Computed values

* sphalerite-type CuF: vdW-DF-cx ΔH_f -0.74 eV per atom
* Cs2Hg6S7 (P42nm): r²SCAN+D4 ΔH_f -0.54 eV per atom
* dioptase (CuSiO3·H2O): LAK ΔH_f -1.76 eV per atom; vs expt.: formation enthalpy = -324.8 kcal/mol for CuSiO3(H2O) (dioptase)
* defect chalcopyrite HgGa2S4: HSE06+D3 ΔH_f -0.69 eV per atom
* sulvanite Cu3VS4 (P-43m): vdW-DF-cx ΔH_f -0.61 eV per atom
* W5B21 (P63/m): RPBE ΔH_f -0.23 eV per atom
* cubic SiB6: r²SCAN+D3 (remark: D3 may have made this false) ΔH_f 0.51 eV per atom; vs expt.: SiB6 (phase not stated): formation enthalpy = -117 kJ/mol
* FeSi-type RuGe: LAK ΔH_f -0.28 eV per atom
* Na2O2 (P-62m): LDA ΔH_f -1.29 eV per atom; vs expt.: formation enthalpy = -510.9 kJ/mol (298 K)
* Li2WO3(TeO3) (P21/c): r²SCAN+rVV10, corrected for spin-orbit coupling ΔH_f -2.04 eV per atom
* CeVO4 (I41/amd): vdW-DF3-opt2 ΔH_f -3.14 eV per atom
* KTaO3 (Pm-3m): HSE06 ΔH_f -2.74 eV per atom; vs expt.: formation enthalpy = -1408 kJ/mol (perovskite, powder, calorimetry)
* FeGe2 (I4/mcm): PBE ΔH_f -0.06 eV per atom
* perovskite YTiO3: r²SCAN0 ΔH_f -3.69 eV per atom
* Sr2CaWO6 (P21/c): rVV10 ΔH_f -3.04 eV per atom
* Tl2O3 (Ia-3): HSE06 ΔH_f -0.58 eV per atom; vs expt.: formation enthalpy = -395 kJ/mol, or -0.819 eV/atom (C-M2O3 type, 298 K)
* Ti2AlC MAX phase: RPBE ΔH_f -0.69 eV per atom
* alpha-Cs3Sb2Cl9 (P321): r²SCAN+rVV10, corrected for spin-orbit coupling ΔH_f -1.71 eV per atom
* SnF4 (I4/mmm): PBE0 ΔH_f -2.48 eV per atom; vs expt.: formation enthalpy = -1188 kJ/mol (298.15 K)
* spinel MnFe2O4: BEEF-vdW, with its ensemble's spread ΔH_f -1.43 eV per atom; vs expt.: formation enthalpy = -1226.3 kJ/mol (298 K)
* Nd4InSbS9 (P43212): revPBE ΔH_f -1.47 eV per atom
* Mn5Si3O12 (Ia-3d): MS2 ΔH_f -2.18 eV per atom
* green phase BaY2CuO5: PBE+D3 ΔH_f -2.78 eV per atom; vs expt.: formation enthalpy = -2656 kJ/mol (orthorhombic Pnma, 298 K, dissolution calorimetry)
* Bi4Ge3O12 (I-43d): optB88-vdW ΔH_f -1.63 eV per atom